With rVV10, we obtain for CaAgSeI (R-3m) an elastic constant C13 of 16.73 GPa, an elastic constant C33 of 38.60 GPa, an elastic constant C44 of 9.39 GPa and a Poisson's ratio (Hill average) of 0.310.
With PBEsol, we obtain for CsBa2TlI6 (R3) an elastic constant C13 of 10.48 GPa, an elastic constant C33 of 11.98 GPa, an elastic constant C44 of 3.50 GPa, a Poisson's ratio (Hill average) of 0.400, a longitudinal speed of sound in a polycrystal of 1.899 km/s and a transverse speed of sound in a polycrystal of 0.774 km/s.
With PBEsol, we obtain for LiNbO3-type magnesium metasilicate an elastic constant C13 of 117.0 GPa, an elastic constant C33 of 383.1 GPa, an elastic constant C44 of 141.5 GPa, a Poisson's ratio (Hill average) of 0.236, a longitudinal speed of sound in a polycrystal of 10.45 km/s and a transverse speed of sound in a polycrystal of 6.140 km/s. Experimentally, MgSiO3 (Pbca) has a Poisson's ratio of 0.215 (295 K, Voigt-Reuss-Hill average of measured elastic constants). Experimentally, MgSiO3 (perovskite, Pnma) has a longitudinal speed of sound of 10.93 km/s (isotropic aggregate value) and a transverse speed of sound of 6.49 km/s (298 K, ultrasonic).
Calculations on ordered PdS$_{0.5}$Se$_{0.5}$ (P$\bar{4}$m2, No. 115) with LDA yield an elastic constant C13 of 114.2 GPa, an elastic constant C33 of 244.8 GPa, an elastic constant C44 of 10.46 GPa, a Poisson's ratio (Hill average) of 0.428, a longitudinal speed of sound in a polycrystal of 4.385 km/s and a transverse speed of sound in a polycrystal of 1.551 km/s.